Calculated properties

SrZrFe4 (space group F-43m) (at 4 GPa) was studied in r2SCAN, where its computed band gap Eg equals 0.00 eV.
Within r2SCAN, TiSO₅ (space group Pnma) ((001) biaxial strain, ε = -0.8%) (remark: doubtful) is found to have a harmonic average of the effective mass of holes over crystal directions of 1.476 m_0.
Within r2SCAN, CoNiSi₄ (space group R3̄m) ((0001) biaxial strain, ε = +2%) is found to have a strain along the (0001) plane normal of -1.157 %.
BeHg₂Mg₂Te₅ (space group R3m) was studied in PET-OMAD-S (machine-learned potential), where its compression modulus equals 40 GPa.
GaAlSe₃ (space group C2/m) was studied in rev-vdW-DF2 (remark: doubtful: the gap is so narrow that the bands may be inverted), where its average electron effective mass equals 0.07 m_0.
Within SevenNet-l3i5 (machine-learned potential), CuZnS₂ (space group P4̄m2) is found to have a mean atomic volume of 18.9 Å3/atom.
YHg (space group R3̄m) was studied in r2SCAN, where its E_form equals -0.47 eV atom⁻¹.
Within optB88-vdW, WSn3Te8 (space group P-6m2) is found to have a computed band gap Eg of 0.00 eV.
Within rVV10, SnCdO₂ (space group P4mm) (in the SnGeO₂ lattice) is found to have a computed band gap Eg of 0.17 eV.
ZnMnNiO₄ (space group P4₃22) was studied in PBE+U, where its a equals 6.058 Å and its c-axis length equals 8.192 Å.
Within PBEsol, HfTi₃C₂N₂ (space group Pmm2) is found to have a maximum first-shell C–neighbour separation r_max of 2.206 Å.
copper thiophosphate (space group Pm) ((001) biaxial strain, ε = -1.6%) was studied in PBEsol, where its N(E) within ~0.2 eV of EF equals 0.365 states/eV per atom and its E_strained − E_unstrained equals 5.374 meV atom⁻¹.
Within PBEsol, ordered Al₀.₇₅Ga₀.₂₅Sb (space group P4̄3m) ((001) biaxial strain, ε = +2%) is found to have an E_strained − E_unstrained of 5.783 meV atom⁻¹ and an average in-plane normal stress (+ tensile, − compressive) of 1.530 GPa.
TiSiC₂ (space group P3m1) (at a pressure of 6 GPa) was studied in PBE, where its average electron effective mass equals 0.92 m_0.
indium germanate (space group Fd3̄m) was studied in PBEsol, where its low-frequency dielectric constant equals 20.0.
Within LDA, InGaAsSb (space group Pmm2) is found to have a mean atomic volume of 27.7 Å3/atom.
Experimentally, unstrained CrSi (P213) has a volume of 12.33 Å³/atom (diffraction). Within PBEsol, CrSi (space group P213) (+1.5% uniaxial strain along [111]) is found to have a mean atomic volume of 11.8 Å3/atom.
Within r2SCAN, Hf₃SnO₈ (space group Amm2) is found to have a mean atomic volume of 11.1 Å3/atom.
Within PBE, ordered Ge₂.₅Si₀.₅N₄ (space group F4̄3m) ((111) biaxial strain, ε = +3%) is found to have an E_strained − E_unstrained of 29.25 meV atom⁻¹ and an average in-plane normal stress (+ tensile, − compressive) of 15.03 GPa.
ScNb₃ (space group P2/m) (-3% [100] uniaxial strain) was studied in PBE, where its computed band gap Eg equals 0.00 eV.
BiAl3O6 (space group Cm) was studied in MACE-MPA-0 (machine-learned potential), where its mean atomic volume equals 12.1 Å3/atom.
Cd₃Hg₂Zn₂Te₇ (space group R3m) ((0001) biaxial strain, ε = +0.75%) was studied in PBE, where its mean atomic volume equals 34.8 Å3/atom.
Fe4Co3Ni (space group Pmm2) (+1% biaxial strain in the (010) plane) was studied in PBEsol, where its mean atomic volume equals 11.0 Å3/atom.
A two-dimensional (2D) nanosheet of MgB₂H₈ was studied in LDA, where its computed band gap Eg equals 5.26 eV.
GaAlAsSb (space group P3m1) (at a pressure of 1.5 GPa) was studied in rSCAN, where its computed band gap Eg equals 0.74 eV.
V3Mn3Sn2 (space group P-6m2) (+0.8% biaxial strain in the (0001) plane) was studied in PET-OMat-S (machine-learned potential), where its mean atomic volume equals 14.7 Å3/atom.
Within PBEsol, La₃Hg (space group I4/mmm) is found to have a N(E) within ~0.2 eV of EF of 1.259 states/eV per atom and a Fermi velocity averaged over the Fermi surface of 3.771 10⁵ m/s.
Within PBEsol, 10H-ZnS (space group P63mc) (-1.5% uniaxial strain along [11-20]) is found to have an E_strained − E_unstrained of 1.443 meV atom⁻¹ and a uniaxial stress σ (positive in tension) of -1.444 GPa.
In experiments on unstrained NiSi (Pnma), the volume is 12.09 Å³/atom (diffraction). MnP-type NiSi (space group Pnma) (-1.5% biaxial strain in the (100) plane) was studied in PET-OMAD-S (machine-learned potential), where its mean atomic volume equals 11.7 Å3/atom.
ordered PbS₀.₅Se₀.₅ (space group R3̄m) was studied in PBE, where its lowest zone-centre optic mode frequency (negative when imaginary) equals 54.87 1/cm.
Sb₂CO₅ (space group Imm2) was studied in PBE+D3(BJ), where its harmonic average of the effective mass of holes over crystal directions equals 1.568 m_0.
TaW₂Mo₂C₅ (space group P6̄m2) (P6̄m2 ordering, 7% unlike pairs) was studied in revPBE (remark: doubtful: it includes the strain energy of another functional's geometry), where its energy difference ΔE with respect to the P3m1 arrangement having 20% dissimilar-atom pairs equals -0.325 meV atom⁻¹.